r2SCAN gives lutetium scandate (LuScO3) in R3c an elastic modulus C44 of 84.98 GPa, a VRH Poisson's ratio of 0.293, a longitudinal sound velocity vl (polycrystalline) of 6.286 km/s, a transverse acoustic velocity vT in polycrystalline form of 3.400 km/s, a θD^el of 486.4 K and a frequency of the highest optical mode at Γ in the computed cell of 642.0 1/cm.

MACE-MPA-0 (machine-learned potential) gives intermetallic Pt4Cd3Al in I4/mmm an elastic modulus C44 of 62.64 GPa, a VRH Poisson's ratio of 0.350, a longitudinal sound velocity vl (polycrystalline) of 3.902 km/s, a transverse acoustic velocity vT in polycrystalline form of 1.873 km/s and a θD^el of 244.9 K.

PBEsol predicts that In4Ga2Sb3As3 in P-4m2 has an elastic modulus C44 of 31.55 GPa, a VRH Poisson's ratio of 0.294, an empirical Vickers hardness estimate of 3.690 GPa, a longitudinal sound velocity vl (polycrystalline) of 3.868 km/s, a transverse acoustic velocity vT in polycrystalline form of 2.090 km/s and a θD^el of 225.0 K.

PET-OMat-S (machine-learned potential) predicts that intermetallic Mg4TiAg5 in P4/mmm (remark: doubtful: it relaxed to a cell whose proportions differ from the given one's by over 8%) has an elastic modulus C44 of 49.78 GPa, a VRH Poisson's ratio of 0.316, a longitudinal sound velocity vl (polycrystalline) of 4.168 km/s, a transverse acoustic velocity vT in polycrystalline form of 2.164 km/s and a θD^el of 273.5 K.

SevenNet-l3i5+D3(BJ) (machine-learned potential) gives the magnesium cadmium beryllium selenide MgCdBe2Se4 in P3m1 an elastic modulus C44 of 3.79 GPa, a VRH Poisson's ratio of 0.404, a longitudinal sound velocity vl (polycrystalline) of 4.052 km/s, a transverse acoustic velocity vT in polycrystalline form of 1.625 km/s and a θD^el of 196.6 K.

rigid-ion Morse (force field) predicts that Ba4Ge3O10 in I4/mmm has an elastic modulus C44 of 54.08 GPa, a VRH Poisson's ratio of 0.319, a longitudinal sound velocity vl (polycrystalline) of 5.717 km/s, a transverse acoustic velocity vT in polycrystalline form of 2.950 km/s and a θD^el of 417.4 K.

PET-OMat-S (machine-learned potential) predicts that intermetallic CoAl4Ni2Cu in P4mm has an elastic modulus C44 of 114.4 GPa, a VRH Poisson's ratio of 0.295, a longitudinal sound velocity vl (polycrystalline) of 6.384 km/s, a transverse acoustic velocity vT in polycrystalline form of 3.440 km/s and a θD^el of 496.4 K.

SevenNet-0 (machine-learned potential) gives intermetallic Ti7Mo in P4/mmm (remark: doubtful: it relaxed to a cell whose proportions differ from the given one's by over 8%) an elastic modulus C44 of 21.41 GPa, a VRH Poisson's ratio of 0.427, a longitudinal sound velocity vl (polycrystalline) of 5.166 km/s, a transverse acoustic velocity vT in polycrystalline form of 1.849 km/s and a θD^el of 244.3 K.

PET-OMat-S (machine-learned potential) predicts that intermetallic ZrPt6Ag in P4/mmm has an elastic modulus C44 of 98.69 GPa, a VRH Poisson's ratio of 0.341, a longitudinal sound velocity vl (polycrystalline) of 4.131 km/s, a transverse acoustic velocity vT in polycrystalline form of 2.029 km/s and a θD^el of 267.7 K.

PET-OMat-S (machine-learned potential) predicts that Ti2Co2Ag in P4/mbm has an elastic modulus C44 of 49.38 GPa, a VRH Poisson's ratio of 0.327, a longitudinal sound velocity vl (polycrystalline) of 5.399 km/s, a transverse acoustic velocity vT in polycrystalline form of 2.736 km/s and a θD^el of 377.8 K.

WC gives germanium disulfide (GeS2) in P3121 an elastic modulus C44 of 15.83 GPa.

MACE-MPA-0 (machine-learned potential) gives the copper niobium vanadium telluride Cu6NbVTe8 in P-4m2 an elastic modulus C44 of 21.24 GPa, a VRH Poisson's ratio of 0.213, a longitudinal sound velocity vl (polycrystalline) of 3.076 km/s, a transverse acoustic velocity vT in polycrystalline form of 1.857 km/s and a θD^el of 203.6 K.

CHGNet 0.3.0 (machine-learned potential) predicts that D022 titanium trialuminide has an elastic modulus C44 of 29.73 GPa, a VRH Poisson's ratio of 0.375, a longitudinal sound velocity vl (polycrystalline) of 5.869 km/s, a transverse acoustic velocity vT in polycrystalline form of 2.624 km/s and a θD^el of 350.0 K. Experimentally, it has a C44 of 92 GPa (tetragonal, single crystal), a Poisson's ratio of 0.16 (single crystal) and a Debye temperature of 681 K (single crystal, 295 K, from elastic constants, ultrasonic velocities).

PET-OMat-S (machine-learned potential) predicts that Cd5Li4 in I4/mmm has an elastic modulus C44 of 24.29 GPa, a VRH Poisson's ratio of 0.350, a longitudinal sound velocity vl (polycrystalline) of 2.908 km/s, a transverse acoustic velocity vT in polycrystalline form of 1.398 km/s and a θD^el of 172.7 K.

PBEsol gives Pb2CoPO6 in Fm-3m an elastic modulus C44 of 100.4 GPa, a largest local magnetic moment (spin contribution) of 2.784 μB, a VRH Poisson's ratio of 0.341, a longitudinal sound velocity vl (polycrystalline) of 5.293 km/s, a transverse acoustic velocity vT in polycrystalline form of 2.603 km/s and a θD^el of 393.4 K.

SevenNet-0 (machine-learned potential) gives intermetallic Y2Hf2Ni3 in R-3m an elastic modulus C44 of 27.03 GPa, a VRH Poisson's ratio of 0.391, a longitudinal sound velocity vl (polycrystalline) of 3.508 km/s, a transverse acoustic velocity vT in polycrystalline form of 1.487 km/s and a θD^el of 183.5 K.